Calculated properties

crystal & space group & system & method & remark & calculated band gap [eV] & observed \\
\hline
LiMnAs & P4/nmm, #129 & - & DFT (PBEsol) & doubtful: the gap is so narrow that the bands may be crossed or inverted & 0.1 & - \\
cubic SrZrO3 & Pm-3m & - & LAK & - & 4.0 & - \\
Y$_3$Sc$_3$FeSb$_2$ & Amm2, #38 & - & r2SCAN meta-GGA & - & 0.0 & - \\
PbSiC$_2$ & P$\bar{4}$m2, #115 & - & DFT (PBE) & - & 1.0 & - \\
AgCuSe & Cmcm, #63 & - & PBEsol0 & doubtful & 1.3 & - \\
K$_2$SeOF$_4$ & Cmcm, #63 & - & DFT (PBE) & - & 5.2 & - \\
GeSe & - & two-dimensional (2D) nanosheet & HSE06 hybrid DFT & - & 1.3 & - \\
beta-InSe & P63/mmc & at 2 GPa & DFT-LDA & - & 0.4 & InSe (P63/mmc) at ambient pressure: band gap 1.34 eV (single crystal, 17 K, optical absorption edge) \\
WMoS$_4$ & P$\bar{6}$m2, #187 & - & GW (G0W0 from PBE) & - & 1.4 & WMoS4 (alloy, P63/mmc): band gap 1.4 eV (photoluminescence at ambient conditions) \\
Sn$_7$Si$_5$ & P3m1, #156 & -2.4% uniaxial strain along [11-20] & DFT (PBEsol) & - & 0.0 & - \\
FeCoB2 & I-4m2 & -2.25% biaxial strain in the (001) plane, other dimensions held & DFT (PBE) & - & 0.0 & - \\
wurtzite ZnTe & - & -0.5% biaxial strain in the (0001) plane & HSE06@PBE & - & 1.9 & ZnTe (P63mc): band gap 2.3 eV (nanostructure, micro-photoluminescence of single nanowires at room temperature) \\
wurtzite GaP & - & - & HSE06 hybrid DFT & - & 2.2 & GaP (P63mc): band gap 2.19 eV (nanostructure, film, 10 K, photoluminescence excitation) \\
LaScCO & R3m, #160 & - & DFT (PBE) & - & 0.0 & - \\
MoO$_3$-II & - & +1% uniaxial strain along [010] & GW (G0W0 from PBEsol) & - & 3.1 & unstrained MoO3 (Pnma): band gap 2.8 eV (powder, diffuse reflectance) \\
HfZrS$_4$ & P2/m, #10 & +2.25% shear strain between [010] and [100] & HSE06@PBE & - & 1.6 & - \\
InGaS$_2$ & - & two-dimensional (2D) nanosheet, -1.5% biaxial strain in its plane & HSE06@PBE & - & 3.3 & - \\
Mo$_2$S$_3$Se & - & two-dimensional (2D) nanosheet & MS2 & - & 1.6 & - \\
TaNbW2Mo2 & Amm2 & +1% uniaxial strain along [010] & DFT (PBEsol) & - & 0.0 & - \\
MgInAlO$_4$ & R3m, #160 & +1% uniaxial strain along [0001] & mBJ & - & 4.6 & - \\
In$_2$AlN$_3$ & P3m1, #156 & +1% biaxial strain in the (0001) plane & DFT (PBE) & - & 0.3 & - \\
SnGeSe$_2$ & - & two-dimensional (2D) nanosheet, +1.2% biaxial strain in its plane & GLLB-SC & - & 1.7 & - \\
GaInO$_3$ II & - & - & DFT (PBE) & - & 1.5 & GaInO3 (β-Ga2O3 type, C2/m): band gap 3.3 eV (approximate) \\
HfNiSi & F-43m & - & DFT (PBEsol) & - & 0.7 & - \\